[r2SCAN] AgY₃Zn₂ in P4/mmm, no. 123: unit cell dimension a = 3.579 Å, lattice parameter c = 10.77 Å, ρ = 6.082 g/cc, nearest-neighbor distance averaged over all atoms = 3.092 Å, average distance from Ag to its 8 nearest neighbors = 3.139 Å
[r2SCAN] AlOSc₃ in Cmmm, no. 65: unit cell dimension a = 6.171 Å, cell parameter along the b axis = 12.85 Å, lattice parameter c = 4.277 Å, ρ = 3.483 g/cc, nearest-neighbor distance averaged over all atoms = 2.359 Å
[r2SCAN] AlBaSr₂ in P4mm, no. 99: unit cell dimension a = 4.158 Å, lattice parameter c = 10.55 Å, ρ = 3.090 g/cc, nearest-neighbor distance averaged over all atoms = 3.646 Å
[r2SCAN] N₂RbV in I-42d, no. 122: unit cell dimension a = 5.772 Å, lattice parameter c = 8.194 Å, ρ = 4.001 g/cc, nearest-neighbor distance averaged over all atoms = 2.132 Å, average distance from Rb to its 20 nearest neighbors = 3.452 Å
[r2SCAN] Cu₂O₂S₂Sr₂Zn in I4/mmm, no. 139: unit cell dimension a = 3.991 Å, lattice parameter c = 17.77 Å, ρ = 5.443 g/cc, nearest-neighbor distance averaged over all atoms = 2.310 Å; vs experiment: a = 4.008, c = 17.72 Å (powder X-ray diffraction)
[r2SCAN] chalcopyrite CdP₂Si: unit cell dimension a = 5.693 Å, lattice parameter c = 10.47 Å, ρ = 3.962 g/cc, nearest-neighbor distance averaged over all atoms = 2.332 Å, shortest Si nearest-neighbour distance = 2.253 Å, longest center-to-vertex distance in the Si coordination polyhedron = 2.253 Å; vs experiment: a = 5.678 Å, density 4 g/cm³ (chalcopyrite)
[HSE06] MnSiO3 in R-3, +1.6% biaxial strain in the (0001) plane: unit cell dimension a = 4.856 Å, lattice parameter c = 14.19 Å, ρ = 4.506 g/cc, nearest-neighbor distance averaged over all atoms = 1.846 Å, shortest O nearest-neighbour distance = 1.788 Å, longest center-to-vertex distance in the O coordination polyhedron = 2.076 Å; vs experiment: unstrained MnSiO3 (rhodonite, P-1): density 3.752 g/cm³ (X-ray density)
[r2SCAN] Y2ScInN4 in Cmmm, at 7.5 GPa: unit cell dimension a = 6.615 Å, cell parameter along the b axis = 9.401 Å, lattice parameter c = 3.331 Å, ρ = 6.311 g/cc, nearest-neighbor distance averaged over all atoms = 2.308 Å, shortest Y nearest-neighbour distance = 2.349 Å
[r2SCAN] Be₂SSe₄Zn₃ in R3m, no. 160, at 4 GPa: unit cell dimension a = 3.760 Å, lattice parameter c = 46.38 Å, ρ = 4.933 g/cc, nearest-neighbor distance averaged over all atoms = 2.264 Å, shortest Be nearest-neighbour distance = 2.187 Å, longest center-to-vertex distance in the Be coordination polyhedron = 2.273 Å
[r2SCAN] ordered Ta₀.₅Nb₀.₅Co₃Al₂ in I4/mmm, no. 139: unit cell dimension a = 3.937 Å, lattice parameter c = 18.77 Å, ρ = 8.397 g/cc, nearest-neighbor distance averaged over all atoms = 2.476 Å, shortest Ta nearest-neighbour distance = 2.671 Å, longest center-to-vertex distance in the Ta coordination polyhedron = 2.784 Å
[r2SCAN] GaAl5N6 in P3m1, -3% uniaxial strain along [0001]: unit cell dimension a = 3.120 Å, lattice parameter c = 14.76 Å, ρ = 3.853 g/cc, nearest-neighbor distance averaged over all atoms = 1.867 Å, shortest N nearest-neighbour distance = 1.851 Å, longest center-to-vertex distance in the N coordination polyhedron = 1.929 Å
[HSE06] ordered Hg₀.₅Zn₀.₅Te in P-4m2, no. 115: unit cell dimension a = 4.484 Å, lattice parameter c = 12.76 Å, ρ = 6.746 g/cc, nearest-neighbor distance averaged over all atoms = 2.734 Å
[r2SCAN] chalcopyrite CuInSe₂, -0.8% uniaxial strain along [110]: unit cell dimension a = 5.780 Å, lattice parameter c = 11.73 Å, ρ = 5.700 g/cc, nearest-neighbor distance averaged over all atoms = 2.469 Å, shortest Cu nearest-neighbour distance = 2.419 Å, longest center-to-vertex distance in the Cu coordination polyhedron = 2.421 Å; vs experiment: unstrained CuInSe2 (chalcopyrite, I-42d): a = 5.782 Å, density 5.77 g/cm³
[r2SCAN] Ba₃Bi₂FeO₉ in P-3m1, no. 164, at 6 GPa: unit cell dimension a = 5.863 Å, lattice parameter c = 7.206 Å, ρ = 7.972 g/cc, nearest-neighbor distance averaged over all atoms = 2.218 Å, shortest Fe nearest-neighbour distance = 1.983 Å, longest center-to-vertex distance in the Fe coordination polyhedron = 1.983 Å
[HSE06] ordered Zr₀.₅Ti₀.₅GeO₄ in Immm, no. 71, at 2.5 GPa: unit cell dimension a = 5.929 Å, cell parameter along the b axis = 6.401 Å, lattice parameter c = 6.529 Å, ρ = 5.526 g/cc, nearest-neighbor distance averaged over all atoms = 1.914 Å, shortest O nearest-neighbour distance = 1.892 Å
[HSE06+D3] BaBi2O4 in R-3m: unit cell dimension a = 4.010 Å, lattice parameter c = 31.00 Å, ρ = 7.147 g/cc, nearest-neighbor distance averaged over all atoms = 2.188 Å
[r2SCAN] Ba2AuSb in Fm-3m: unit cell dimension a = 8.265 Å, ρ = 6.980 g/cc, nearest-neighbor distance averaged over all atoms = 3.579 Å, shortest Ba nearest-neighbour distance = 3.579 Å, longest center-to-vertex distance in the Ba coordination polyhedron = 3.579 Å
[HSE06] Mg₇Se₂Te₅ in R3m, no. 160: unit cell dimension a = 4.464 Å, lattice parameter c = 76.74 Å, ρ = 3.634 g/cc, nearest-neighbor distance averaged over all atoms = 2.699 Å, shortest Mg nearest-neighbour distance = 2.576 Å, longest center-to-vertex distance in the Mg coordination polyhedron = 2.795 Å
[r2SCAN] ordered Zn₀.₅Cd₀.₅SiP₁.₅As₀.₅ in P1, no. 1: unit cell dimension a = 5.567 Å, cell parameter along the b axis = 5.596 Å, lattice parameter c = 6.593 Å, ρ = 4.032 g/cc, nearest-neighbor distance averaged over all atoms = 2.318 Å
[r2SCAN] CuIr₂Y₂ in Immm, no. 71, -3% uniaxial strain along [010]: unit cell dimension a = 4.262 Å, cell parameter along the b axis = 5.505 Å, lattice parameter c = 8.255 Å, ρ = 10.73 g/cc, nearest-neighbor distance averaged over all atoms = 2.679 Å, shortest Y nearest-neighbour distance = 2.853 Å
[r2SCAN+D3(BJ)] P₂S in P2₁/m, no. 11: unit cell dimension a = 5.254 Å, cell parameter along the b axis = 3.249 Å, lattice parameter c = 7.227 Å, ρ = 2.666 g/cc, nearest-neighbor distance averaged over all atoms = 2.189 Å, average distance from S to its 2 nearest neighbors = 2.172 Å
[PBEsol] KAgTe in P63/mmc: unit cell dimension a = 4.737 Å, lattice parameter c = 9.544 Å, ρ = 4.915 g/cc, nearest-neighbor distance averaged over all atoms = 3.033 Å
[r2SCAN] MgPb₄S₅ in R-3m, no. 166: unit cell dimension a = 4.102 Å, lattice parameter c = 51.10 Å, ρ = 6.780 g/cc, nearest-neighbor distance averaged over all atoms = 2.891 Å
[r2SCAN] B₃Ca₅FO₉ in Cm, no. 8, at 6 GPa: unit cell dimension a = 8.000 Å, cell parameter along the b axis = 15.73 Å, lattice parameter c = 3.460 Å, ρ = 3.072 g/cc, nearest-neighbor distance averaged over all atoms = 1.668 Å, shortest F nearest-neighbour distance = 2.322 Å; vs experiment: B3Ca5FO9 (Cm): a = 8.129, b = 16.051, c = 3.539 Å (diffraction structure determination, on the paper's own axes)